First-principles data

According to r2SCAN+SOC, the (110) surface plane of Heusler ZrNi₂Ga [Fm-3m] (film 10.7 angstroms in thickness) has a workfunction of 3.9 eV.
According to N12, the (0001) surface of Ca3WN3 [P63/m] (7.5 Å film) has a workfunction of 2.4 eV.
According to DFT-PBEsol, the (110) surface plane of NbMoPd₄ [Pmmm] (film 6.8 angstroms in thickness) has a workfunction of 5.0 eV.
According to DFT (r2SCAN), the (0001) surface of Mn3Ge [P63/mmc] (4.1 Å film) (remark: doubtful) has a workfunction of 4.5 eV.
At the SCAN+rVV10 level, the (001) surface plane of CaMg₄Pd₂ [P4₂/mnm] (film 11.0 angstroms in thickness) shows a workfunction of 3.8 eV.
At the rev-vdW-DF2 level, the (010) surface of TiWB2 [Pmc21] (9.0 Å film) shows a workfunction of 4.7 eV.
According to HISS, the (100) surface plane of CaY₂Zn₂ [P4/mbm] (film 12.3 angstroms in thickness) has a workfunction of 3.5 eV.
According to HSEsol, a (101) film of Hf2Ni2Ga (about 12 Å thick (on the ordered crystal's own axes)) has a workfunction of 3.6 eV.
At the DFT (r2SCAN) level, the (110) surface plane of PdAl₂ [Fm-3m] (film 6.2 angstroms in thickness) shows a workfunction of 4.5 eV.
According to hybrid DFT (HSE06), the (10-10) surface plane of Sc₆AgTe₂ [P-62m] (film 20.2 angstroms in thickness) has a workfunction of 3.6 eV.
According to hybrid DFT (HSE06), the (11-20) surface plane of AgSn₂Sb [R-3m] (film 6.3 angstroms in thickness) (remark: doubtful: the cell's symmetry or starting geometry may have kept it from a lower structure) has a workfunction of 4.1 eV.
According to HSE03, the (110) surface of TiNb2Mo3 [P4/mmm] (9.0 Å film) has a workfunction of 4.6 eV.
At the hybrid DFT (HSE06) level, the (001) surface plane of NbRhNi₂ [Pmmn] (film 4.6 angstroms in thickness) shows a workfunction of 4.5 eV.
At the DFT (r2SCAN) level, the (010) surface plane of Mg₂Ir₃Zn₃ [Amm2] (film 11.8 angstroms in thickness) shows a workfunction of 4.5 eV.
At the HISS level, a (10-10)-cut slab of CaAg₂In (thickness ≈ 8 Å, indices referred to the ordered cell, Cd substituted for the outermost Ag) shows a workfunction of 3.3 eV.
At the DFT-PBEsol level, a (010)-cut slab of AgIn₅ (around 13 Å in thickness) shows a workfunction of 4.2 eV.
According to mBEEF, the (110) surface plane of TiTaNbRh [P4mm] (film 6.7 angstroms in thickness) has a workfunction of 4.3 eV.
At the DFT-PBEsol level, the (100) surface plane of ordered Ta₀.₅Nb₁.₅C [Pmn2₁] (film 7.7 angstroms in thickness) shows a workfunction of 3.5 eV.
Experimentally, VTe2 (P-3m1) has a work function of 4.7 eV (film, 1 layer, (001) face, 300 K, synchrotron photoemission). At the HSE03 level, an atomically thin sheet of monoclinic vanadium ditelluride [C2/m] (number of layers: 1) (remark: doubtful) shows a workfunction of 5.5 eV.
At the DFT-PBEsol level, the (100) surface of Ta6WMo [I4/mmm] (6.9 Å film) shows a workfunction of 4.8 eV.
At the DFT (r2SCAN) level, the (110) surface plane of Ge₂SbTe₄ [C2/m] (film 11.6 angstroms in thickness) shows a workfunction of 4.6 eV.
At the DFT (r2SCAN) level, the (10-10) surface of ScZr8 [P6/mmm] (22.3 Å film) shows a workfunction of 4.2 eV.
At the WC level, a (100) film of ScNi2B2C (about 8 Å thick (on the ordered crystal's own axes), with Pd for the outermost Ni) shows a workfunction of 4.5 eV.
According to HISS, a (10-10) film of La3Pt2NiSn3 (about 13 Å thick (on the ordered crystal's own axes), with Lu for the outermost La) has a workfunction of 3.7 eV.